DFT results

hexagonal BN [P$\bar{6}$m2, No. 187], two-dimensional structure, 1-layer-thick film
functional: DFT-LDA
CBM depth below vacuum: 1.45 eV
measured: BN (cubic, F-43m): electron affinity -0.3 eV

La2YScO6 [Cm], (010) surface, 5.6 Å film
functional: DFT-LDA
CBM depth below vacuum: 1.58 eV

orthorhombic GeS, two-dimensional structure, 1-layer-thick film
functional: optB88-vdW
CBM depth below vacuum: 3.15 eV
measured: GeS (Pnma): electron affinity 4.11 eV (photoemission ionisation energy minus band gap)

(001)-oriented α-cristobalite SiO$_{2}$ surface [P4$_{1}$2$_{1}$2, No. 92], 7.0 Å slab
functional: GGA-PBEsol
CBM depth below vacuum: 4.51 eV
measured: SiO2 (phase not stated): electron affinity 0.9 eV

monoclinic ordered SnS$_{0.5}$Se$_{0.5}$ [P2$_{1}$/m, No. 11], two-dimensional structure, thickness of 2 layers
functional: DFT-LDA
CBM depth below vacuum: 4.00 eV

(101)-oriented tetragonal KInTe$_{2}$ surface [I4/mcm, No. 140], 5.5 Å slab
functional: GGA-PBEsol
CBM depth below vacuum: 2.66 eV

(010)-oriented orthorhombic CrTaO$_{4}$ surface [Cmmm, No. 65], 6.6 Å slab
functional: GGA-PBEsol
CBM depth below vacuum: 4.50 eV

rhombohedral ordered GaTe$_{0.5}$Se$_{0.5}$ [R3m, No. 160], two-dimensional structure, 1-layer-thick film
functional: PBEsol+D3
remark: doubtful
CBM depth below vacuum: 3.60 eV

(110)-oriented InSb surface, 11.5 Å slab
functional: GGA-PBEsol
CBM depth below vacuum: 3.98 eV
measured: electron affinity 4.59 eV (single crystal, (110) face, photoelectric threshold minus gap)

PbSe [Cmcm], sheet, 1 layer
functional: rev-vdW-DF2
CBM depth below vacuum: 3.37 eV
measured: PbSe (Fm-3m): electron affinity 4.2 eV

monoclinic AgCuI$_{2}$ [P2$_{1}$/m, No. 11], two-dimensional structure, thickness of 2 layers
functional: PBE+D3
CBM depth below vacuum: 3.50 eV

TiO2(B) [C2/m], (001) surface, 12.5 Å film
functional: PBE+U
CBM depth below vacuum: 3.84 eV
measured: TiO2 (phase not stated): electron affinity 4 eV

rhombohedral WSSe [R3m, No. 160], two-dimensional structure, 1-layer-thick film
functional: rSCAN
remark: doubtful
CBM depth below vacuum: 4.11 eV

zinc-blende InP [F-43m], (110) surface, 6.2 Å film
functional: GGA-PBE
CBM depth below vacuum: 4.60 eV
measured: electron affinity 4.38 eV (single crystal, (110) face, photoelectric threshold minus gap)

In2SeS [R3m], sheet, 2 layers
functional: HSE06@PBE
remark: doubtful
CBM depth below vacuum: 4.63 eV

(100)-oriented tetragonal TiSnO$_{4}$ surface [I$\bar{4}$m2, No. 119], 5.7 Å slab
functional: HSE03
CBM depth below vacuum: 3.70 eV